DFT results

Q: What does DFT-PBE give for a neutral H interstitial defect (H_i) in W2B [I4/mcm] (-2% biaxial strain in the (001) plane, 24-atom supercell)?
A: The maximum host-atom displacement is 0.049 angstrom.

Task: estimate the DFT-PBE result for a (100) slab of SnSiO4 [P-421m] (6.8-Å-thick slab).
Answer: electron affinity χ 5.69 eV

Task: estimate the DFT-PBE result for a (11-20) slab of In3Ga2P4As [R3m] (6.2-Å-thick slab).
Answer: ⟨d_NN⟩ 2.452 angstrom, film thickness (nucleus to nucleus) 4.692 angstrom and closest atom–atom distance 2.339 angstrom

Task: estimate the DFT-PBEsol result for the (100) surface of orthorhombic NiGe [Pnma] (8.0 Å film).
Answer: E_surf 2.04 J/m^2

Task: estimate the MACE-MPA-0+D3(BJ) (machine-learned potential) result for BiSbSeTe2 [P21/m].
Answer: arithmetic mean of the Voigt and Reuss shear moduli 17.75 GPa, E_VRH 45.32 GPa and ν_VRH 0.277

Task: estimate the DFT-PBE result for a (010) slab of WSiGe [Pmmn] (16.1-Å-thick slab).
Answer: workfunction 4.49 eV

Q: What does SevenNet-l3i5 (machine-learned potential) give for Hf2SnSiO8 [P-1]?
A: The arithmetic mean of the Voigt and Reuss shear moduli is 103.2 GPa, the E_VRH is 265.5 GPa, the maximum zone-centre vibrational frequency of the computational cell is 787.0 1/cm, the enthalpy of mixing ΔH_mix from the P21/c end members HfSiO4 and HfSnO4 is 25.89 meV/atom, the ν_VRH is 0.286 and the speed of sound (longitudinal, polycrystalline) is 6.697 km s⁻¹.

Task: estimate the DFT-r2SCAN result for the (100) surface of ScIn2N3 [Cmc21] (5.3 Å film).
Answer: electron affinity χ 4.20 eV

Q: What does DFT-PBEsol give for S on the N site (SN) in MoN [P63/mmc] (substituted fraction x = 1/16)?
A: The substitutional energy is 1.99 eV.

Task: estimate the DFT-PBE result for a (100) slab of CoNiSi4 [P4/nmm] (3.8-Å-thick slab).
Answer: N(E) within ~0.2 eV of E_F 0.462 states/eV per atom

Task: estimate the HSE06@PBE result for a (100) slab of ZnSnO3 [C2/m] (10.4-Å-thick slab).
Answer: calculated lowest direct bandgap 3.305 eV
Measurements on bulk ZnSnO3 (R-3) find a band gap of 3.7 eV (powder, optical absorption).

Task: estimate the r²SCAN+D3(BJ) result for a (110) slab of halite (NaCl) (9.9-Å-thick slab).
Answer: ionization energy 6.52 eV
Measurements on NaCl (Fm-3m) find an ionisation energy of 8.54 eV (photoelectric threshold).

Task: estimate the DFT-PBE result for N on the C site (NC) (next to 6 Nb) in Nb2TiC3 [P-3m1] (16.7% N substitution).
Answer: N(E) within ~0.4 eV of E_F 0.374 states/eV per atom

Q: What does DFT (LDA) give for a substitutional La impurity (LaLi) in Li [Im-3m] (substituted fraction x = 1/54) (remark: doubtful: it includes the strain energy of another functional's geometry)?
A: The substitutional energy is 0.98 eV.

Task: estimate the optB88-vdW result for a (110) slab of beta-Li3Sb (4.6-Å-thick slab).
Answer: electron affinity χ 3.07 eV
Measurements on Li3Sb (hexagonal, P63/mmc) find an electron affinity of 2.9 eV (n-type photocathode).

Q: What does r²SCAN+D3(BJ) give for Hf2Zr3S10 [C2/m] (remark: doubtful: differences from other cells or methods may come from unequal k-meshes, smearings or other settings)?
A: The effective mass of electrons is 0.67 m_e.

Task: estimate the EAM (force field) result for a neutral Au vacancy in Au [Im-3m] (32-atom cell, from the pure elements).
Answer: defect formation enthalpy ΔH_f 0.98 eV
In the lab, Au (fcc, Fm-3m) shows a vacancy formation energy of 0.95 eV.

Task: estimate the SevenNet-0+D3(BJ) (machine-learned potential) result for MgZn2Cd3O6 [C2].
Answer: ΔE_f -1.45 eV atom⁻¹

Q: What does WC give for a neutral Li vacancy (VLi) (next to 4 Ag and 4 Li) in Li2AgAl [F-43m] (32-atom supercell)?
A: The N(E) within ~0.4 eV of E_F is 0.334 states/eV per atom.

Q: What does PW91 give for the (010) surface of Ba6SiGeI4 [Fdd2] (3.6 Å film) (remark: doubtful: it includes the strain energy of another functional's geometry)?
A: The E_surf is 0.35 J/m^2.

Task: estimate the DFT-PBE result for Ba2WTeO8 [I-4].
Answer: density 5.627 g/cm3, ⟨d_NN⟩ 1.978 angstrom, a-axis lattice constant 5.723 angstrom, unit-cell parameter c 12.87 angstrom and average distance from W to its 4 nearest neighbors 1.796 angstrom

Task: estimate the rev-vdW-DF2 result for a sheet of WMoS2Te2 [Cm] (2 layers).
Answer: ionization energy 5.20 eV

Task: estimate the PET-OMat-S+D3(BJ) (machine-learned potential) result for InGa2Se3 [Cm].
Answer: ΔE_f -0.52 eV atom⁻¹

Q: What does SevenNet-0 (machine-learned potential) give for Zr3TiO8 [I-42m]?
A: The ΔE_f is -3.28 eV atom⁻¹.

Task: estimate the DFT-PBEsol result for Na2AgAl3O6 [C2/m].
Answer: mean atomic volume 9.9 Å^3/atom

Task: estimate the DFT-PBE result for a (010) slab of TiGeSi [Imm2] (7.0-Å-thick slab).
Answer: workfunction 4.27 eV

Q: What does PBE+D3 give for Mg2CdZnO4 [Amm2]?
A: The calculated bandgap is 1.50 eV.

Task: estimate the DFT-PBE result for a (001) slab of FeSi-type MnSi (6.8-Å-thick slab).
Answer: N(E) within ~0.2 eV of E_F 0.596 states/eV per atom, spin polarization ratio near the Fermi energy -34.74 % and largest atomic spin magnetic moment 2.797 Bohr magnetons

Task: estimate the DFT-PBEsol result for a (100) slab of TlInBi2 [Pmma] (9.7-Å-thick slab).
Answer: workfunction 3.86 eV

Q: What does DFT-PBEsol give for SnSi2 [F222] (+1.6% biaxial strain in the (110) plane)?
A: The a-axis lattice constant is 5.713 angstrom, the b-axis lattice constant is 5.892 angstrom and the unit-cell parameter c is 17.71 angstrom.

Task: estimate the MACE-MPA-0 (machine-learned potential) result for HfTiSi2 [Pmc21].
Answer: ΔE_f -0.77 eV atom⁻¹

Task: estimate the DFT-PBEsol result for SrEuSi2Ge2 [Imm2] (remark: doubtful).
Answer: N(E) within ~0.4 eV of E_F 1.113 states/eV per atom